First-principles data

| Formula | Space group | System | experiment | Functional | Remark | Highest Γ-point phonon frequency [cm^-1] |
|---|---|---|---|---|---|---|
| CdSnPSb | R3m | - | - | PBEsol | without LO-TO splitting | 310 |
| ScInAlN3 | P3m1 | fixed ScInGaN3 cell | - | PBEsol | without LO-TO splitting | 635 |
| ScInN2 | P4/mmm | -3% uniaxial strain along [110], other dimensions held | - | PW91 | without LO-TO splitting | 499 |
| WMoO6 | Amm2 | +3% [010] uniaxial strain, lateral dimensions fixed | - | PBE | without LO-TO splitting | 928 |
| WHfSi2 | P-6m2 | - | - | r2SCAN | without LO-TO splitting | 403 |
| TeO2 (tellurium(IV) oxide) | P43212 | (001) in-plane biaxial strain of +1.6% | unstrained TeO2 (P43212): highest zone-centre phonon = 786 cm⁻¹ (single crystal, 85 K, Raman scattering) | PBE | without LO-TO splitting | 727 |
| Na2MgC2O6 | R-3 | at 2.5 GPa | - | r2SCAN | without LO-TO splitting | 1465 |
| anatase-type tin(IV) oxide | - | uniaxial strain ε = +3% along [001] | unstrained SnO2 (rutile, P42/mnm): highest zone-centre phonon = 777 cm⁻¹ (single crystal, B2g mode) | LDA | without LO-TO splitting | 757 |
| rutile-type cobaltous fluoride | - | (001) in-plane biaxial strain of -0.8% | - | LDA | without LO-TO splitting | 479 |
| Zn2SSe | R3m | - | - | PBEsol | without LO-TO splitting | 301 |
| NaLuBiI | P4/mmm | - | - | MACE-MPA-0 (machine-learned potential) | without LO-TO splitting | 164 |
| layered α-lithium aluminium oxide | - | - | - | LDA | without LO-TO splitting | 727 |
| ScAlN2 | R-3m | +3% uniaxial strain along [11-20] | - | r2SCAN | without LO-TO splitting | 693 |
| AlAs (aluminium arsenide) | P63mc | fixed AlP cell | unstrained AlAs (zinc blende, F-43m): highest zone-centre phonon = 363 cm⁻¹ (Raman) | PBEsol | without LO-TO splitting | 409 |
| InAlAsSb | R3m | - | - | PBEsol | without LO-TO splitting | 346 |
| CaF2-type nickel disilicide | - | uniaxial strain ε = -2% along [111] | - | PET-OMAD-S (machine-learned potential) | without LO-TO splitting | 335 |